When the (100) face of SrCuO2(O2) [P-1] (O termination above O, O and Sr, from the bulk band edges) is calculated with r2SCAN meta-GGA, the CBM depth below vacuum is 4.47 eV. We ran HSE06 hybrid DFT on the (0001) face of 6H-A phase of Ba3NiSb2O9 (a half layer of Ni termination above BaO3, from the bulk band edges) and found that its CBM depth below vacuum is 1.70 eV. When the (010) surface of FePS [P21/c] (ending in PS over 2 Fe, from the bulk band edges) is calculated with r2SCAN meta-GGA, the CBM depth below vacuum is 4.81 eV. We ran HSE06 hybrid DFT on the (0001) face of Sr3NiNb2O9 [P-3m1] (a half layer of Ni termination above SrO3, from the bulk band edges) and found that its CBM depth below vacuum is 1.22 eV. We ran HSE06 hybrid DFT on the (112) face of AgIn2SbTe2 [I-4m2] (InTe termination above AgSb, from the bulk band edges) and found that its CBM depth below vacuum is 4.59 eV. When the (131) face of Ca5As4P4 [C2/m] (P termination above As, from the bulk band edges) is calculated with HSE06 hybrid DFT, the CBM depth below vacuum is 3.00 eV. When the (10-12) face of Sr3HfTi2O9 [P-3m1] (a half layer of O termination above Sr3HfTi2O3, from the bulk band edges) is calculated with r2SCAN meta-GGA, the CBM depth below vacuum is 3.70 eV. We ran HSE06 hybrid DFT on the (001) surface of InTeS [P21/c] (ending in InTeS over InTeS, from the bulk band edges) and found that its CBM depth below vacuum is 4.99 eV. We ran HSE06 hybrid DFT on the (0001) surface of CdI2-type TiCl2 [P-3m1] (ending in Cl over Ti, from the bulk band edges) and found that its CBM depth below vacuum is 2.83 eV. We ran r2SCAN+rVV10 on the (10-10) face of cinnabar-type HgSe (Se termination above Hg, from the bulk band edges) and found that its CBM depth below vacuum is 4.61 eV. When the (10-11) surface of CaCo2F6 [P-31m] (ending in F over F and Co, from the bulk band edges) is calculated with HSE06 hybrid DFT, the CBM depth below vacuum is 2.33 eV. We ran r2SCAN meta-GGA on the (11-20) surface of delafossite AgAlO2 [R-3m] (ending in AgAlO2 over AgAlO2, from the bulk band edges) and found that its CBM depth below vacuum is 3.43 eV. We ran r2SCAN meta-GGA on the (001) face of MgSe2O5 [Pbcn] (Se termination above O, from the bulk band edges) and found that its CBM depth below vacuum is 2.43 eV. When the (012) surface of BaYCo2O5 [Pmma] (ending in half a plane of O over 2 O, 2 O, Co, Ba2Y2Co2, Co, 2 O, 2 O, 2 O and 2 O, from the bulk band edges) is calculated with r2SCAN meta-GGA, the CBM depth below vacuum is 3.86 eV. We ran r2SCAN+rVV10 on the (101) face of Tm(NO3)3 [P21/c] (O (out of NO3) termination above O (out of NO), a half layer of O, N (out of NO), TmO, NO2 (out of NO3) and NO2, from the bulk band edges) (remark: 4f levels left out) and found that its CBM depth below vacuum is 4.24 eV. When the (101) face of scheelite-type CaMoO4 (O termination above O, Mo and O, from the bulk band edges) is calculated with r2SCAN meta-GGA, the CBM depth below vacuum is 5.53 eV. We ran HSE06 hybrid DFT on the (010) face of double perovskite Sr2NdBiO6 (O termination above O and SrO, from the bulk band edges) (remark: 4f levels left out) and found that its CBM depth below vacuum is 3.39 eV. Experimentally, SnS (orthorhombic (GeS-type, Pnma)) has an electron affinity of 3.78 eV ((100) face, photoemission plus optical absorption). We ran r2SCAN+rVV10 on the (100) face of SnS [P212121] (Sn termination above Sn and S, from the bulk band edges) and found that its CBM depth below vacuum is 3.77 eV. We ran HSE06 hybrid DFT on the (110) face of Ba4Ga4SnSe12 [P-421c] (Se termination above Ga, Se and Se, from the bulk band edges) and found that its CBM depth below vacuum is 3.59 eV. When the (013) surface of Ag2MgGaF7 [Imma] (ending in 2 F over F and F, from the bulk band edges) is calculated with HSE06 hybrid DFT, the CBM depth below vacuum is 4.14 eV. We ran HSE06 hybrid DFT on the (100) surface of Na3In2(PO4)3 [C2/c] (ending in O over O and Na3P, from the bulk band edges) and found that its CBM depth below vacuum is 3.05 eV. We ran HSE06 hybrid DFT on the (001) face of ScSbS3 [P21/m] (2 S termination above Sb, from the bulk band edges) and found that its CBM depth below vacuum is 4.55 eV. We ran r2SCAN+U on the (001) face of tetragonal Sr2NiWO6 (a half layer of Sr2O2 termination above NiWO4, from the bulk band edges) and found that its CBM depth below vacuum is 0.48 eV. We ran r2SCAN meta-GGA on the (11-20) face of Mg2InSbO6 [R3] (O termination above O and O, from the bulk band edges) and found that its CBM depth below vacuum is 4.89 eV.